DFT results

HSE run on MnCo3 (P-6m2, No. 187) finished: net magnetic moment = 2.15 μB/atom; vs expt.: Co0.75Mn0.25 (alloy, Fm-3m): saturation moment per atom 0.5 μB (magnetisation)
HISS run on ordered Mg0.5Zn0.5Pt3 (Fm-3m, No. 225), -0.8% biaxial strain parallel to (111) finished: density of states within about 0.2 eV of the Fermi level = 0.612 states/eV per atom, energy relative to the unstrained cell = 2.582 meV/atom, mean in-plane stress, positive in tension = -3.661 GPa
rVV10 run on C4H4N8 (P2_1/c, No. 14), at 6 GPa (remark: doubtful) finished: hole mass (harmonic mean over directions) = 2.093 m_e
GGA-PBEsol run on HfTa2WO10 (P4, No. 75), at 10 GPa finished: onset of strong absorption (10 per μm) = 3.659 eV, reflectance at 589 nm = 19.00 %, refractive index at 589 nm = 2.546, extinction coefficient at 589 nm = 0.002, refractive index at 193 nm = 2.072
mBEEF run on CoNi3Se4 (P-43m), -1% biaxial strain in the (110) plane finished: net magnetic moment = 0.15 μB/atom
WC run on NbW2Co4 (I4mm, No. 107) (remark: doubtful: it includes the strain energy of another functional's geometry) finished: formation energy = 0.19 eV/atom
WC run on HfZrPt2Pd4 (P4/mmm, No. 123) finished: density of states within about 0.2 eV of the Fermi level = 0.275 states/eV per atom
DFT-LDA run on CuSnGeO5 (C2/c) (remark: doubtful: it includes the strain energy of another functional's geometry) finished: formation energy = -1.59 eV/atom